Simulation summary

ordered HgSe$_{0.5}$Te$_{0.5}$ (I$\bar{4}$2d, tetragonal) by MACE-MPA-0 (machine-learned potential) => cell volume per atom 34.0 Å³/atom
monoclinic nickel(II) tungstate by HSE06 hybrid DFT (remark: not the ground state) => cell volume per atom 10.7 Å³/atom; vs experiment: volume = 10.65 Å³/atom (diffraction)
vanadium monoboride (Pnma, orthorhombic) by DFT (PBEsol) => cell volume per atom 8.9 Å³/atom; vs experiment: VB (Cmcm): volume = 9.16 Å³/atom (295 K, diffraction)
zircon-type scandium vanadate (I4$_1$/amd, tetragonal) by HSE06 hybrid DFT => cell volume per atom 11.7 Å³/atom; vs experiment: volume = 11.72 Å³/atom (diffraction)
AlGa$_3$P$_2$As$_2$ (P$\bar{1}$, triclinic) by DFT (PBEsol) => cell volume per atom 21.7 Å³/atom
TaVMoC$_2$ (R3m, rhombohedral) by r2SCAN meta-GGA => cell volume per atom 11.4 Å³/atom
Au$_2$SiTe$_4$ (I$\bar{4}$2m, tetragonal) by r2SCAN meta-GGA => cell volume per atom 30.3 Å³/atom
MgHg$_3$SeTe$_3$ (Cm, monoclinic) by r2SCAN meta-GGA => cell volume per atom 33.2 Å³/atom
Pb$_4$CdS$_3$Se$_2$ (R3m, rhombohedral) by SevenNet-0 (machine-learned potential) => cell volume per atom 26.9 Å³/atom
AuIn (Cmcm, orthorhombic) by DFT (PBEsol) => cell volume per atom 20.5 Å³/atom
Ta3Nb4Co6 (R-3m) by r2SCAN meta-GGA => cell volume per atom 14.1 Å³/atom
gamma-Ge3N4 (Fd-3m) by PET-MAD-S 1.6 (machine-learned potential) => cell volume per atom 9.9 Å³/atom
Nb$_6$Ta$_3$Mo$_2$Ti (Immm, orthorhombic) by MACE-MPA-0 (machine-learned potential) => cell volume per atom 17.6 Å³/atom
YH2Cl (P6/mmm) by r2SCAN meta-GGA => cell volume per atom 16.8 Å³/atom
ordered NbW$_{0.8}$Mo$_{0.2}$ (P4/mmm, tetragonal) by SevenNet-0 (machine-learned potential) => cell volume per atom 17.1 Å³/atom
beta-MoSi2 (P6222) by optB86b-vdW => cell volume per atom 13.5 Å³/atom; vs experiment: MoSi2 (I4/mmm): volume = 13.42 Å³/atom (diffraction)
Sc$_4$N$_2$O$_3$ (C2/m, monoclinic) by DFT (PBEsol) => cell volume per atom 12.2 Å³/atom
Mn$_2$SbVO$_6$ (P2$_1$/c, monoclinic) by r2SCAN meta-GGA (remark: not the ground state) => cell volume per atom 10.8 Å³/atom
Rh$_6$CuAl$_5$ (Cmmm, orthorhombic) by PET-MAD-S 1.6 (machine-learned potential) => cell volume per atom 13.2 Å³/atom
CdSiPAs (Cc, monoclinic) by HSE06 hybrid DFT => cell volume per atom 22.6 Å³/atom
ordered Al$_{0.5}$In$_{0.5}$Sb (Amm2, orthorhombic) by PET-OMAD-S (machine-learned potential) => cell volume per atom 25.0 Å³/atom
Mg$_2$Pt$_4$Al$_3$Ga (Pmm2, orthorhombic) by DFT (PBEsol) => cell volume per atom 16.5 Å³/atom
Fe$_4$CoAl$_2$ (R$\bar{3}$m, rhombohedral) by SevenNet-0 (machine-learned potential) => cell volume per atom 11.7 Å³/atom
ordered Ta$_{0.5}$Nb$_{0.5}$Pd$_2$ (Cmmm, orthorhombic) by PET-OMAD-S (machine-learned potential) => cell volume per atom 15.5 Å³/atom